Simulation summary

At the r2SCAN level, La7Ni3 (P6_3mc) (+2% isotropic strain within the (10-10) plane) shows an electronic DOS in a window of about ±0.4 eV centered on the Fermi energy of 1.027 states/eV per atom.

At the PBEsol level, L11 CoPt (R-3m) (spins alternating (0001) planes) shows a volume per atom of 13.0 Å^3/atom. As measured, CoPt (P4/mmm) has a volume of 13.34 Å³/atom (diffraction).

At the WC level, molybdenum shows an electronic DOS in a window of about ±0.2 eV centered on the Fermi energy of 0.624 states/eV per atom and an average electron speed at the Fermi level of 8.035 10⁵ m/s.

At the PBE level, CoNiC2O6 (R-3) (+1.6% isotropic strain within the (10-10) plane) shows a net spin moment of 0.10 μB/atom.

At the HSEsol level, sodium bismuth disulfide (R-3m) (+2.25% isotropic strain within the (0001) plane) shows a calculated band-gap energy of 1.86 eV. As measured, NaBiS2 (alloy, Fm-3m) has a band gap of 1.4 eV (nanostructure, optical absorption).

At the rev-vdW-DF2 level, In2PI (P-6m2) (2 GPa) shows a relative change in volume ΔV/V_0 of -10.41 %.

According to PET-MAD-S 1.6 (machine-learned potential), Hf3Co2Si3 (Cmcm) (+2% isotropic strain within the (001) plane) has an energy relative to the unstrained structure of 11.68 meV per atom and a mean in-plane stress (negative in compression) of 6.097 GPa.

According to TPSS, BiRuO3 (R3m) (remark: doubtful: it includes the strain energy of another functional's geometry) has a formation energy of -0.86 eV/atom.

According to r2SCAN, WTiSi2 (P-6m2) has a formation energy of -0.24 eV/atom.

According to PBE, potassium bismuth disulfide (R-3m) has an a-axis length of 4.157 angstrom, a lattice parameter c of 22.36 angstrom, a ρ of 4.647 g cm⁻³ and an avg. NN distance r_NN of 2.959 angstrom. As measured, it has a = 4.129, c = 22.09 Å (293 K, diffraction).

At the r2SCAN level, WMo2N3 (Cmc21) (+1.5% biaxial strain in the (001) plane, other dimensions held) shows an avg. NN distance r_NN of 2.181 angstrom, a min. Mo–1NN distance of 2.188 angstrom and a longest Mo bond length in the first coordination shell of 2.224 angstrom.

According to PBEsol, GaAl5P3As3 (P3m1) (-2% biaxial strain in the (0001) plane) has a low-frequency dielectric constant of 11.3.

At the MACE-MPA-0 (machine-learned potential) level, ordered MgS0.75Te0.25 (P3m1) (remark: without LO-TO splitting) shows an ω_max(Γ) of 363 cm⁻¹.

At the PBEsol level, BST 50/50 (P4mm) (+1.5% isotropic strain within the (001) plane) shows an a-axis length of 3.988 angstrom, a lattice parameter c of 7.811 angstrom, a ρ of 5.570 g cm⁻³, an avg. NN distance r_NN of 2.113 angstrom, a min. Sr–1NN distance of 2.729 angstrom and a longest Sr bond length in the first coordination shell of 2.820 angstrom.

According to MACE-MPA-0 (machine-learned potential), Ca2Ir2O5 (P4/mmm) has a volume per atom of 13.3 Å^3/atom.

According to PBEsol, HgZn3S2Se2 (Amm2) (+2% biaxial strain in the (010) plane, other dimensions held) has a calculated minimum direct band gap of 0.536 eV.

According to PBE+D3(BJ), Zr2SSe3 (P3m1) (on the lattice of Mo2SSe3) has an avg. NN distance r_NN of 2.582 angstrom and a ⟨d⟩ from the Zr site to its 6 NNs of 2.597 angstrom.

According to rev-vdW-DF2, Pb3Si2C3 (P3m1) has a volume per atom of 17.8 Å^3/atom.

According to PET-OMAD-S (machine-learned potential), ordered Cd0.5Hg0.5Te (P3m1) has a lowest zone-centre optic mode frequency (negative when imaginary) of 19.35 cm⁻¹.

At the PBEsol level, Zn2SnO4 (Pbam) (-0.5% biaxial strain in the (001) plane) shows an energy relative to the unstrained structure of 0.392 meV per atom and a mean in-plane stress (negative in compression) of -1.286 GPa.

At the r2SCAN level, CrTiCN (P4/mmm) (-1% [100] uniaxial strain) (remark: not the ground state) shows a calculated band-gap energy of 0.00 eV.

At the MACE-MPA-0 (machine-learned potential) level, MAX-phase Nb2CGa shows a formation energy of -0.56 eV/atom.

At the PBE+D3(BJ) level, Pd3TeSe5 (P3m1) shows a volume per atom of 20.0 Å^3/atom.

According to GW (G0W0 from PBE), cubic SrTiO3 (Pm-3m) has a calculated minimum direct band gap of 3.664 eV. In the lab, it shows a smallest direct gap of 3.85 eV (spectroscopic ellipsometry at room temperature).